Calculated properties

formula & symmetry & case & method & remark & cell volume per atom [Å³ per atom] & measured \\
\hline
PbAs & P-6m2 & - & PBE & - & 25.9 & - \\
BaO$_{6}$PbTi$_{2}$ & Imm2 & - & SevenNet-l3i5+D3(BJ) (machine-learned potential) & - & 12.8 & - \\
BaSi2 & P6/mmm & - & PET-OMat-S (machine-learned potential) & - & 25.4 & volume 26.87 Å³/atom (diffraction) \\
BrCl$_{2}$Na$_{3}$ & Immm & - & WC & - & 23.8 & - \\
HfIr$_{2}$NiSi$_{4}$ & Pm & - & PBEsol & - & 14.8 & - \\
NaCl-type sodium hydride & - & -2.4% uniaxial strain along [001] & PET-OMat-S (machine-learned potential) & - & 13.9 & unstrained NaH (Fm-3m): volume 14.53 Å³/atom (diffraction) \\
Ce3Tl & Pm-3m & +3% biaxial strain in the (001) plane & SevenNet-0 (machine-learned potential) & - & 28.6 & - \\
MoSe$_{2}$Te$_{2}$Ti & P3m1 & - & rev-vdW-DF2 & - & 23.6 & - \\
SiGe & Ama2 & +0.8% uniaxial strain along [100] & PET-MAD-S 1.6 (machine-learned potential) & - & 21.5 & - \\
bulk Janus 2H-MoSSe & - & at 1 GPa & rev-vdW-DF2 & - & 18.7 & - \\
GaGeHSr & P3m1 & -1% biaxial strain in the (10-10) plane & PET-OMat-S+D3(BJ) (machine-learned potential) & - & 18.4 & - \\
C$_{2}$HfY & R$\bar{3}$m & - & PET-MAD-S 1.6 (machine-learned potential) & - & 14.3 & - \\
lutetium tantalate (LuTaO$_{4}$) & P2/c & - & MACE-MPA-0 (machine-learned potential) & - & 12.6 & volume 11.92 Å³/atom (diffraction) \\
Fe$_{2}$MnNi$_{7}$Pd$_{2}$ & Pmm2 & +0.8% uniaxial strain along [010] & SevenNet-l3i5 (machine-learned potential) & - & 12.0 & - \\
GaInTe$_{4}$Zn & C2 & +3% biaxial strain in the (001) plane & WC & - & 32.3 & - \\
ZrSnS3Se & P3m1 & at 4.5 GPa & LDA & - & 20.5 & - \\
hcp magnesium metal & P6$_{3}$/mmc & - & LAK & - & 22.3 & volume 23.24 Å³/atom (diffraction) \\
B1 scandium mononitride & - & at 5 GPa & r2SCAN & - & 11.2 & ScN (Fm-3m) at ambient pressure: volume 11.39 Å³/atom (diffraction) \\
hafnium disulphide (HfS$_{2}$) & P6$_{3}$/mmc & - & r²SCAN+rVV10 & - & 22.2 & - \\
CrLi$_{3}$S$_{4}$ & P$\bar{4}$3m & - & r2SCAN & - & 25.6 & - \\
ordered Mg$_{0.5}$Zn$_{0.5}$O & R$\bar{3}$m & +1% uniaxial strain along [0001] & PBEsol+D3 & - & 9.5 & - \\
SrCaCo2O5 & Pmmm & -2.4% biaxial strain in the (001) plane & MACE-MPA-0 (machine-learned potential) & - & 12.0 & - \\
GaAl3O6 & R3 & -1% uniaxial strain along [11-20] & PET-OMAD-S (machine-learned potential) & - & 8.8 & - \\
Ba$_{3}$O$_{9}$Ti$_{2}$Zr & Cmm2 & +0.8% biaxial strain in the (100) plane & rigid-ion Morse (force field) & doubtful & 13.6 & - \\